Simulation summary

compound  symmetry  case  functional  remark  result  measured
Zr5InB8Sb  P3m1  -  r²SCAN+rVV10  -  ΔHf -0.9 eV/atom  -
marcasite NaO2  -  -  r2SCAN  -  ρ 2.31 g/cm3; E_compound − E_competing phases -30 meV atom⁻¹; atomisation energy per atom 3.11 eV/atom  density = 2.25 g/cm³ (marcasite type (III), below -77 C)
BiLaOS2  C2/m, #12  -  r²SCAN+D4  -  ΔHf -2.0 eV/atom  -
MoIn26SnP26  F-43m  -  HSE06  -  calculated electronic band gap 0.5 eV  -
Nb6PdAu  Pm-3  (111) surface  r2SCAN  -  specific surface energy 2.3 J m-2  -
AlAsO4  C222_1, #20  -  r2SCAN  -  B0 15 GPa  AlAsO4 (low-quartz type, P3121): bulk modulus = 36 GPa (single crystal, single-crystal X-ray diffraction in diamond-anvil cell)
AlCsTe2  C2/c, #15  -  r2SCAN  -  magnetic moment 0.0 μB per atom  -
zinc-blende GaSb  -  -  HSE06+D3  -  ΔHf -0.2 eV/atom  formation enthalpy = -41.9 kJ/mol
Ta2O5  C2/m, #12  -  HSE06  -  calculated smallest direct gap 4.62 eV; calculated Eg^SOC 3.79 eV  Ta2O5 (Amm2): band gap = 4.0 eV (powder, diffuse reflectance); Ta2O5 (phase not stated): band gap = 4.0 eV (n-type)
KGe3Si2  C2/m, #12  -  r2SCAN  -  shear modulus G 41 GPa; Young's modulus 100 GPa  -
Ga3Ni5Ba  P-6m2, #187  -  r2SCAN  -  surface energy of the most stable facet and termination 0.46 J m-2; Φ (lowest-energy face, lowest-energy termination) 2.90 eV  -
RuSbS  P1  no spin  r²SCAN+rVV10  -  ΔHf -0.2 eV/atom  -
Pd16Li21H21  I4/mmm, #139  -  r2SCAN  -  B0 67 GPa  -
InCd2SbO6  R3, #146  -  r2SCAN  -  mean atomic volume 13 Å³/atom  -
Sc3BO6  Pnma  -  r2SCAN  -  ρ 3.70 g/cm3; E_compound − E_competing phases 32 meV atom⁻¹; atomisation energy per atom 7.06 eV/atom  -
Mn12P23S  P1  -  r2SCAN  the magnetic order is undecided  magnetic moment 0.0 μB per atom  -
NaBa14GdNi16O32  Pm  -  r²SCAN+U  -  mean atomic volume 16 Å³/atom  -
AlRe3Sc2  P6_3/mmc, #194  -  r2SCAN  -  average energy of a set of vacancies 3.16 eV  -
NiRu  Pmmn  -  r2SCAN  -  ΔHf 0.1 eV/atom  -
X2-Lu2SiO5  C2/c, #15  neutral oxygen vacancy defect, O-rich  r2SCAN  -  formation enthalpy 6.2 eV  -
Cs5AsS4  Cmc21  (010) surface  HSE06, as a correction to r²SCAN+rVV10  -  HSE06 ionization potential 3.63 eV; HSE06 electron affinity of the most stable surface 0.92 eV  -
Ti4BaKSi8O24  C2/m, #12  -  r2SCAN  -  mean atomic volume 12 Å³/atom  -
Na3Li(C2O4)2  P1  -  r2SCAN  -  magnetic moment 0.0 μB per atom  -
Sn4Ru3Sb3  Im-3m, #229  -  r2SCAN  -  mean atomic volume 21 Å³/atom  -